Computed values

WNi2 [Cmcm]
functional: r2SCAN
formation energy: -0.04 eV/atom

rhombohedral WNb3C3 (tungsten niobium carbide) [R3m]
functional: PBEsol
formation energy: -0.47 eV/atom

tetragonal P2O2Te [I4/mmm]
functional: RPA@r²SCAN
formation energy: -0.07 eV/atom

hexagonal GaBNAs [P-6m2]
functional: rev-vdW-DF2
formation energy: 0.15 eV/atom

orthorhombic Sn2F3I [Cmcm]
functional: PET-MAD-S 1.6 (machine-learned potential)
formation energy: -2.00 eV/atom

trigonal InFeVBr6 (indium iron vanadium bromide) [P312]
functional: r2SCAN
remark: not the ground state; doubtful: the run may have ended in a false, metastable or unconverged electronic or spin state
formation energy: -1.03 eV/atom

orthorhombic CuCoMn2Y2Ge4 [C222]
functional: HSE06
formation energy: -0.57 eV/atom

rhombohedral LaCo2Si (lanthanum cobalt silicide) [R-3m]
functional: rVV10
formation energy: -0.44 eV/atom

Cs2NaLuCl6 double perovskite [Fm-3m]
functional: HSE06
formation energy: -2.27 eV/atom
measured: formation enthalpy = -2390 kJ/mol, or -2.48 eV/atom (ideal cryolite (elpasolite), cubic, single crystal, 298 K, solution calorimetry with thermochemical cycle)

CaAu2Ga3 [P6/mmm]
functional: r²SCAN+SOC
formation energy: -0.45 eV/atom

triclinic CdRbSbBr3Cl3 [P1]
functional: HSE06
formation energy: -1.21 eV/atom

Ga5AlSb5As [P3m1]
functional: r2SCAN
formation energy: -0.26 eV/atom

monoclinic Ba3WO6 (tribarium tungstate) [C2/m]
functional: PBEsol
formation energy: -2.75 eV/atom

BeHg2Zn2Se5 [I-4m2]
functional: MACE-MPA-0 (machine-learned potential)
formation energy: -0.49 eV/atom

Zr2MoPt [Fm-3m]
functional: TM
formation energy: -0.53 eV/atom

tetragonal MoRb2Cl4Br2 [I4/mmm]
functional: PBEsol
formation energy: -1.41 eV/atom

Sn3Si5 [R3m]
functional: LDA
remark: doubtful: it includes the strain energy of another functional's geometry
formation energy: 0.18 eV/atom

tetragonal intermetallic Zr2TiCu [P42/mmc]
functional: HSE06
remark: doubtful: it includes the strain energy of another functional's geometry
formation energy: 0.09 eV/atom

hexagonal LiCo6P4 (lithium cobalt phosphide) [P-6m2]
functional: r2SCAN
formation energy: -0.57 eV/atom

Sr2AuAs [R3m]
functional: r2SCAN
formation energy: -1.04 eV/atom

Rb2NaGaI4 [P2/m]
functional: HSE06
formation energy: -1.30 eV/atom

cubic intermetallic Ta3Rh [Fm-3m]
functional: RPA@PBEsol
remark: doubtful: it includes the strain energy of another functional's geometry
formation energy: -0.26 eV/atom

rhombohedral intermetallic BaPdSn2 [R-3m]
functional: r2SCAN
formation energy: -0.74 eV/atom

tetragonal intermetallic CuAuSn [P4/nmm]
functional: PET-OMat-S (machine-learned potential)
formation energy: -0.01 eV/atom